YAlO3 (R-3c, No. 167) / PBEsol / volume per atom: 10 Å³ per atom; vs measured: YAlO3 (P63/mmc): volume = 12.34 Å³/atom (diffraction)
InBSb2 (R3m, No. 160), under 1.5 GPa pressure / r2SCAN / volume per atom: 26 Å³ per atom
ordered Mg0.5Zn0.5Se (P3m1, No. 156) / LDA / volume per atom: 24 Å³ per atom
SnSi3C4 (P-43m), at 12 GPa / PET-OMat-S (machine-learned potential) / volume per atom: 11 Å³ per atom
AgIn4 (C2/m, No. 12) / PET-OMat-S (machine-learned potential) / volume per atom: 25 Å³ per atom
GaP (P6_3/mmc, No. 194), under 1.5 GPa pressure / r2SCAN+rVV10 / volume per atom: 23 Å³ per atom; vs measured: GaP (F-43m) at ambient pressure: volume = 20.24 Å³/atom (diffraction)
ordered Mg0.2Zn0.8O (C2/m, No. 12), uniaxial strain ε = +0.75% along [001] / r2SCAN / volume per atom: 10 Å³ per atom
rocksalt ZrO / revPBE / volume per atom: 12 Å³ per atom; vs measured: volume = 12.33 Å³/atom (diffraction)
ordered AuIn1.5Al0.5 (Cmmm, No. 65) / AM05 / volume per atom: 22 Å³ per atom
InGaAl2N4 (Cm), +1% biaxial strain in the (001) plane / PBE / volume per atom: 12 Å³ per atom
CoCrO4 (Pnma) / PET-OMat-S (machine-learned potential) / volume per atom: 13 Å³ per atom; vs measured: CoCrO4 (Cmcm): volume = 11.92 Å³/atom (diffraction)
FeNiC2O6 (R-3, No. 148) / PET-OMat-S (machine-learned potential) (remark: not the ground state) / volume per atom: 10 Å³ per atom
Sn2GePb (Pm) / WC / volume per atom: 34 Å³ per atom
BaCaTi2O6 (Amm2, No. 38) / SevenNet-0 (machine-learned potential) / volume per atom: 13 Å³ per atom
ordered Sn0.5Ge0.5Se2 (I-4, No. 82), biaxially strained by -0.75% in the (001) plane / PBE / volume per atom: 32 Å³ per atom
ZrWN2 (P4/mmm, No. 123) / PBE / volume per atom: 11 Å³ per atom
zinc-blende InAs (F-43m), -2.4% biaxial strain in the (001) plane / PBEsol / volume per atom: 28 Å³ per atom; vs measured: unstrained InAs (F-43m): volume = 27.79 Å³/atom (diffraction)
fluorite-type AuIn2 / LDA / volume per atom: 22 Å³ per atom; vs measured: volume = 22.91 Å³/atom (diffraction)
CaZrAg2Pb2 (P-62m, No. 189), under 2 GPa pressure / PBE / volume per atom: 24 Å³ per atom
InAlO3 (I4/mcm, No. 140) / MACE-MPA-0 (machine-learned potential) / volume per atom: 10 Å³ per atom
Ge3As4 (P63/m) / PBEsol / volume per atom: 26 Å³ per atom
Ti3Te4 (C2/m, No. 12), biaxially strained by +1% in the (001) plane / PBE / volume per atom: 25 Å³ per atom
Li9Ge4 (P6_3/mmc, No. 194), uniaxial strain ε = -1.2% along [0001] / PBE / volume per atom: 16 Å³ per atom; vs measured: unstrained Li9Ge4 (Cmcm): volume = 16.61 Å³/atom (diffraction)
ZrNb3 (Cmmm), +1.2% biaxial strain in the (001) plane / PET-OMat-S (machine-learned potential) / volume per atom: 20 Å³ per atom